Computed values

Formula; Symmetry; Case; Functional; Remark; Result; experimental value
MgSr2Li4Ge2N6; C2/m, #12; -; HSE06 hybrid DFT; -; calculated minimum direct energy gap 3.73 eV; -
A15 Ta3Sb; -; -; r2SCAN meta-GGA; -; bulk elastic modulus 199 GPa; -
Ca2NaN; R3m, #160; -; r2SCAN meta-GGA; -; "r.m.s. velocity on the Fermi surface 6.74 10⁵ m/s; a-axis plasma energy ħω_p 4.50 eV; b-axis plasma frequency 4.50 eV; c-axis plasma frequency 1.06 eV"; -
Si2Se; Pmmn, #59; -; r2SCAN+rVV10; -; cell volume per atom 22 A^3/atom; -
MgHfO3 (magnesium hafnate); R-3, #148; temperature: 300; r2SCAN meta-GGA; -; "largest principal value of the r2SCAN BTE lattice thermal conductivity tensor at 300 K 9.52 W/m·K; direction-averaged phonon thermal conductivity of the isotopically pure crystal at 300 K from the Boltzmann transport equation with r2SCAN 9.47 W/m·K; relative weight of four-phonon processes in the scattering of heat-conducting phonons at 300 K (r2SCAN Boltzmann transport) 4.1 %; κ-weighted median phonon MFP (r2SCAN, BTE, 300 K) 89.1 nm; κ_lat along the a axis at 300 K from the phonon Boltzmann equation in r2SCAN 9.35 W/m·K; lattice contribution to the thermal conductivity along b at 300 K (Boltzmann transport, r2SCAN meta-GGA) 9.35 W/m·K"; -
Ag3K2CsAs2; R-3m, #166; -; strained cells' levels (r2SCAN, without spin-orbit coupling); -; deformation potential E_def of the valence band 1.5 eV; -
CaSb2Te4; R-3m; -; HSE06+D3; -; "calculated minimum direct energy gap 0.66 eV; ρ 6.16 g/cm³; E_compound − E_competing phases 47 meV/atom"; -
KSbP2Se6; P21, #4; -; a photodiode's simulation (drift-diffusion, with HSE06's gap and carriers and r2SCAN+rVV10's spectrum); for evenly absorbed light, since the calculation absorbs none; "photodiode cut-off frequency 1.17 GHz; saturation photocurrent per unit area 632.3 A/cm²"; -
Ni7Si3; C2/m, #12; -; r2SCAN meta-GGA; -; calculated Eg 0.0 eV; -
InSc2O; P63/mmc, #194; temperature: 300, mass of: O, mass: 45.0; Boltzmann equation in r2SCAN, with O's mass set to 45; "without scattering by electrons; metallic, and in good metals electrons carry most of the heat; the lattice part leaves out scattering by electrons, so may be too high"; "orientation-averaged phonon thermal conductivity at 300 K from the Boltzmann transport equation using r²SCAN and a modified mass for one element 9.37 W/m·K; maximum directional κL at 300 K from the r2SCAN phonon Boltzmann transport equation with one element's mass modified 10.94 W/m·K; lattice thermal conductivity along the least conductive direction at 300 K (BTE, r2SCAN, one element's atomic mass modified) 6.21 W/m·K; ratio of maximum to minimum directional lattice thermal conductivity at 300 K from the Boltzmann transport equation with r2SCAN and an altered atomic mass for one element 1.76; isotopically pure average lattice thermal conductivity at 300 K (r2SCAN, BTE, one element's mass changed) 9.39 W/m·K; lattice thermal conductivity along the a axis at 300 K from the Boltzmann transport equation in r2SCAN with the atomic mass of one element changed 10.94 W/m·K"; -
triclinic CaGe2O5; -; -; r2SCANh; -; calculated Eg 4.5 eV; -
AlZr3C; P4/mbm, #127; -; r2SCAN meta-GGA; -; "ρ 5.65 g/cm³; E_compound − E_competing phases 60 meV/atom; crystal binding energy relative to isolated atoms 6.28 eV atom⁻¹; density of states at the Fermi level 0.38 per eV per atom"; -
ThGeO4 (thorium germanate); I41/amd, #141; temperature: 300, mass of: Th, mass: 73.0; Boltzmann equation in r2SCAN, with Th's mass set to 73; -; "orientation-averaged phonon thermal conductivity at 300 K from the Boltzmann transport equation using r²SCAN and a modified mass for one element 15.43 W/m·K; maximum directional κL at 300 K from the r2SCAN phonon Boltzmann transport equation with one element's mass modified 18.75 W/m·K; lattice thermal conductivity along the least conductive direction at 300 K (BTE, r2SCAN, one element's atomic mass modified) 13.77 W/m·K; ratio of maximum to minimum directional lattice thermal conductivity at 300 K from the Boltzmann transport equation with r2SCAN and an altered atomic mass for one element 1.36; isotopically pure average lattice thermal conductivity at 300 K (r2SCAN, BTE, one element's mass changed) 15.59 W/m·K; mean relative phonon linewidth at 300 K (BTE, r2SCAN, one element's mass changed) 1.10 %"; -
Au2BaS2; I41/amd, #141; -; r2SCAN+rVV10; -; ΔEf -1.1 eV atom⁻¹; -
ordered Ga0.5Al0.5Cl2; P21/c, #14; -; G0W0 with spin-orbit coupling; -; calculated Eg 7.4 eV; -
Fe3ZrGe2; P63/mmc, #194; (10-14) surface plane; r2SCAN meta-GGA; -; γ_surf 1.7 J m⁻²; -
rock-salt LaSb; Fm-3m; -; r2SCAN+rVV10; -; cell volume per atom 35 A^3/atom; volume 34.17 Å³/atom (diffraction)
Mn2Mg11O13; Immm, #71; -; Boltzmann equation in r2SCAN+U; without scattering by spins; average κ_lat (r2SCAN+U, 300 K) 18.7 W/m·K; -
RbHg2In4; I4/mmm; -; r2SCAN+rVV10; -; cell volume per atom 28 A^3/atom; -
Al2MgSiN4; I-42m, #121; -; r2SCAN meta-GGA; -; "electronic dielectric constant 4.22; min ω_opt(Γ) 338 cm⁻¹; ω_max(Γ) with LO–TO splitting 967 cm⁻¹"; -
W2Ta; Fmmm, #69; -; r2SCAN meta-GGA; -; cell volume per atom 16 A^3/atom; -
SnMgCe; Pnma, #62; -; r2SCAN meta-GGA; -; "spontaneous magnetization 0.27 T; Fermi-level spin polarization magnitude 17 %"; -
GaS2; P-1, #2; -; HSE06 hybrid DFT; -; "calculated minimum direct energy gap 2.15 eV; calculated E_gap with SO coupling 2.15 eV; ρ 2.78 g/cm³; E_compound − E_competing phases 102 meV/atom"; -
Sr3Sc2Ge3O12; Ia-3d; gap: HSE06; the Bethe-Salpeter equation (on r2SCAN's bands); -; "Bethe-Salpeter binding energy Eb of the first singlet exciton 0.499 eV; energy offset ΔE of the lowest optically bright exciton from the lowest singlet state 0.000 meV; E(first non-dark singlet) − E(S1) 0.000 meV; total oscillator strength of the first bright excitonic transition 0.19 per nm³; f_osc (first bright exciton, optimal polarization) 0.2 per nm³; ΔEST 52.3 meV"; -
MgBi2O4; C2/m, #12; (001) surface plane; r2SCAN meta-GGA; -; γ_surf 0.2 J m⁻²; -
Cr2TeO6; P42/mnm, #136; -; Meep, on r2SCAN with the gap of HSE06; -; "wire-grid ER (248 nm) 8.0 dB; wire grid polariser transmission at 248 nm 75 %"; -
skippenite (Bi2TeSe2); R-3m, #166; (0001) surface plane; r2SCAN+rVV10; -; γ_surf 0.2 J m⁻²; -
BiZr3Te; P4/nmm, #129; gap: HSE06, wavelength: 193, period: 100, width: 30, height: 150; r2SCAN+rVV10, with independent particles; -; "n (film, λ = 193 nm) 1.41; film extinction coefficient at 193 nm 2.15"; -
SrLaMnNbO6; Pc; -; r2SCAN+U; -; "largest site-resolved magnetic moment 4.21 Bohr magnetons; spontaneous magnetization 0.00 T; E(lowest non-FM order) − E(FM) -7 meV per magnetic atom"; -
InSiS3; R-3, #148; temperature: 300; Boltzmann equation in PET-MAD, on a structure that the potential relaxed and DFT didn't; -; "isotropic average of the lattice thermal conductivity κl at 300 K from MLP-based BTE calculations 4.35 W/m·K; average lattice thermal conductivity without isotope scattering at 300 K from the Boltzmann transport equation with a machine-learned interatomic potential 4.38 W/m·K; mean frequency-normalised phonon linewidth at 300 K from MLIP-based Boltzmann transport 1.94 %; ratio of coherences' conductivity κC to total lattice thermal conductivity at 300 K (Boltzmann equation, machine-learned force field) 3.55 %; τ_4ph⁻¹/τ_tot⁻¹ for heat-carrying phonons at T = 300 K (machine-learned potential, Boltzmann equation) 4.5 %; Λ50 at 300 K (phonon BTE, MLIP) 65.9 nm"; -
AuPS4; P-1, #2; -; HSE06 with spin-orbit coupling; -; "spin splitting at the bottom of the conduction band with the HSE06 hybrid functional 0.000 meV; energy gap Eg from the HSE06 hybrid functional with spin–orbit interaction 1.81 eV; VBM spin splitting (HSE06) 0.000 meV; VBM k-linear spin-splitting strength (HSE06+SOC) 0.00 eV Å; linear spin-splitting coefficient at the conduction band minimum (HSE06) 0.00 eV Å; HSE06 lowest direct band gap minus fundamental band gap, both including spin–orbit coupling 0.47 eV"; -
BaFe2O4 (barium monoferrite); P63, #173; -; r2SCAN meta-GGA; -; "integrated molar absorption coefficient of the strongest IR line 937 km/mol per formula unit; total IR intensity per unit volume 41.15 km/mol per Å³; strength of the most intense infrared absorption line normalised to the summed strength of all lines 20 %; highest Γ-point phonon frequency without LO–TO splitting 750 cm⁻¹"; -